## FeBaSbO₆ (P312), at the lattice parameters of BaRuSbO₆
HSE06+BSE results
electron–hole binding energy of the lowest direct excitonic state: 1.085 eV
optical gap (lowest bright exciton): 1.799 eV

## CBrN (Pmmn)
HSE06+BSE results
electron–hole binding energy of the lowest direct excitonic state: 2.497 eV
optical gap (lowest bright exciton): 4.045 eV
refractive index at 589 nm including excitonic effects: 1.786

## CB₄Cl₆O (R3m)
HSE06+BSE results
electron–hole binding energy of the lowest direct excitonic state: 2.360 eV
optical gap (lowest bright exciton): 3.614 eV
refractive index at 589 nm including excitonic effects: 1.877

## carbon dioxide (R3̄m), at a pressure of 1 GPa
HSE06+BSE results
electron–hole binding energy of the lowest direct excitonic state: 5.047 eV
optical gap (lowest bright exciton): 8.001 eV
strong-absorption onset (α = 10 μm⁻¹): 7.767 eV
reflectance (589 nm): 4.650 %
RI at 589 nm: 1.550
measured: CO2 (solid, Pa-3) at ambient pressure: refractive index 1.41 (at 589 nm)

## double perovskite GdBa₂SbO₆
HSE06+BSE results
remark: doubtful
electron–hole binding energy of the lowest direct excitonic state: 0.714 eV
refractive index at 589 nm including excitonic effects: 2.042

## YMg₂SbO₆ (R3)
HSE06+BSE results
electron–hole binding energy of the lowest direct excitonic state: 0.742 eV
optical gap (lowest bright exciton): 4.988 eV
refractive index at 589 nm including excitonic effects: 1.961

## C₆H₂F₄O₂ (P2₁/c)
HSE06+BSE results
electron–hole binding energy of the lowest direct excitonic state: 1.530 eV
refractive index at 589 nm including excitonic effects: 1.726

## C₃H₅AuIN (P2₁/m)
HSE06+BSE results
electron–hole binding energy of the lowest direct excitonic state: 1.184 eV
optical gap (lowest bright exciton): 3.300 eV
refractive index at 589 nm including excitonic effects: 1.997

## silica (P2₁2₁2₁), biaxial ε∥ = -1%, (010) plane
HSE06+BSE results
electron–hole binding energy of the lowest direct excitonic state: 1.256 eV
refractive index at 589 nm including excitonic effects: 1.565
measured: unstrained SiO2 (amorphous, fused quartz): refractive index 1.46 (visible); unstrained SiO2 (α-quartz, P3121): exciton binding energy 0.6 eV (single crystal, approximate, absorption edge minus first exciton peak)

## CF₅NS₂ (P1̄), at a pressure of 4.5 GPa
HSE06+BSE results
electron–hole binding energy of the lowest direct excitonic state: 2.894 eV

## NbAg₃Se₃Te (R3m)
HSE06+BSE results
electron–hole binding energy of the lowest direct excitonic state: 0.550 eV

## C₄H₈N₂O₃ (P2₁), at a pressure of 3 GPa
G0W0+BSE results
electron–hole binding energy of the lowest direct excitonic state: 2.745 eV
optical gap (lowest bright exciton): 6.598 eV
refractive index at 589 nm including excitonic effects: 1.650

## SnMg₄SiO₈ (P3m1)
HSE06+BSE results
electron–hole binding energy of the lowest direct excitonic state: 0.997 eV
optical gap (lowest bright exciton): 4.068 eV
strong-absorption onset (α = 10 μm⁻¹): 3.912 eV
reflectance (589 nm): 8.299 %
RI at 589 nm: 1.809

## bromoform (CHBr3) (P63), at 2 GPa
HSE06+BSE results
electron–hole binding energy of the lowest direct excitonic state: 1.494 eV
optical gap (lowest bright exciton): 3.940 eV
refractive index at 589 nm including excitonic effects: 2.090

## SrZnF4 (I41/a)
HSE06+BSE results
electron–hole binding energy of the lowest direct excitonic state: 1.950 eV
optical gap (lowest bright exciton): 5.634 eV
refractive index at 589 nm including excitonic effects: 1.490
measured: refractive index 1.455 (at 589 nm, mean index of uniaxial crystal)

## β-MgMoO4 (C2/m), -2.25% biaxial strain in the (001) plane
HSE06+BSE results
electron–hole binding energy of the lowest direct excitonic state: 2.127 eV
optical gap (lowest bright exciton): 4.275 eV
refractive index at 589 nm including excitonic effects: 1.942
measured: unstrained MgMoO4 (C2/m): refractive index 1.82 (powder, at 589 nm, least principal value, grain immersion in white light)

## tetragonal CHN, at a pressure of 0.5 GPa
HSE06+BSE results
electron–hole binding energy of the lowest direct excitonic state: 4.438 eV
optical gap (lowest bright exciton): 5.163 eV
refractive index at 589 nm including excitonic effects: 1.633

## C8H6F4 (P-1)
HSE06+BSE results
electron–hole binding energy of the lowest direct excitonic state: 2.166 eV
optical gap (lowest bright exciton): 2.821 eV
refractive index at 589 nm including excitonic effects: 1.783

## C₇H₅BrO₂ (P2₁)
HSE06+BSE results
electron–hole binding energy of the lowest direct excitonic state: 1.485 eV
optical gap (lowest bright exciton): 2.417 eV

## α-carbon tetrafluoride (C2/c)
HSE06+BSE results
electron–hole binding energy of the lowest direct excitonic state: 3.406 eV
optical gap (lowest bright exciton): 9.570 eV
refractive index at 589 nm including excitonic effects: 1.337

## cesium tribromide (R3̄m)
HSE06+BSE results
electron–hole binding energy of the lowest direct excitonic state: 3.204 eV
optical gap (lowest bright exciton): 2.671 eV

## tetragonal barium molybdate, biaxial ε∥ = +3%, (001) plane
HSE06+BSE results
electron–hole binding energy of the lowest direct excitonic state: 2.076 eV
optical gap (lowest bright exciton): 3.916 eV
refractive index at 589 nm including excitonic effects: 1.927

## AlLuB₂O₆ (R3̄), biaxial ε∥ = +2.4%, (0001) plane
HSE06+BSE results
remark: doubtful
electron–hole binding energy of the lowest direct excitonic state: 2.279 eV
optical gap (lowest bright exciton): 5.595 eV
strong-absorption onset (α = 10 μm⁻¹): 5.742 eV
reflectance (589 nm): 9.354 %
RI at 589 nm: 1.881

## silane (I4̄3m)
HSE06+BSE results
electron–hole binding energy of the lowest direct excitonic state: 1.995 eV
optical gap (lowest bright exciton): 6.359 eV
strong-absorption onset (α = 10 μm⁻¹): 6.093 eV
reflectance (589 nm): 7.058 %
RI at 589 nm: 1.724

## CH₄N₂Se (P2₁2₁2)
HSE06+BSE results
electron–hole binding energy of the lowest direct excitonic state: 1.817 eV
optical gap (lowest bright exciton): 3.536 eV

## C6H11NO5 (P1), at 1 GPa
HSE06+BSE results
electron–hole binding energy of the lowest direct excitonic state: 3.026 eV
optical gap (lowest bright exciton): 4.899 eV
refractive index at 589 nm including excitonic effects: 1.672

## K₃TeO₄F (P4̄3m)
HSE06+BSE results
electron–hole binding energy of the lowest direct excitonic state: 2.704 eV
optical gap (lowest bright exciton): 3.527 eV

## TiCuLaO₄ (P4/nmm), at a pressure of 9 GPa
HSE06+BSE results
remark: doubtful
electron–hole binding energy of the lowest direct excitonic state: 0.608 eV
optical gap (lowest bright exciton): 2.795 eV
refractive index at 589 nm including excitonic effects: 2.358

## C₂H₂N₂O (Pnma), at a pressure of 1 GPa
G0W0+BSE results
electron–hole binding energy of the lowest direct excitonic state: 3.179 eV
optical gap (lowest bright exciton): 6.257 eV
refractive index at 589 nm including excitonic effects: 1.605

## NbTaO₅ (Cm)
HSE06+BSE results
electron–hole binding energy of the lowest direct excitonic state: 0.706 eV
optical gap (lowest bright exciton): 3.829 eV
refractive index at 589 nm including excitonic effects: 2.130

## YCsRb₂F₆ (Fm3̄m)
HSE06+BSE results
electron–hole binding energy of the lowest direct excitonic state: 1.375 eV
optical gap (lowest bright exciton): 6.004 eV
strong-absorption onset (α = 10 μm⁻¹): 5.866 eV
reflectance (589 nm): 3.693 %
RI at 589 nm: 1.476

## scheelite-type zirconium germanate
HSE06+BSE results
electron–hole binding energy of the lowest direct excitonic state: 0.502 eV
optical gap (lowest bright exciton): 5.466 eV
refractive index at 589 nm including excitonic effects: 2.186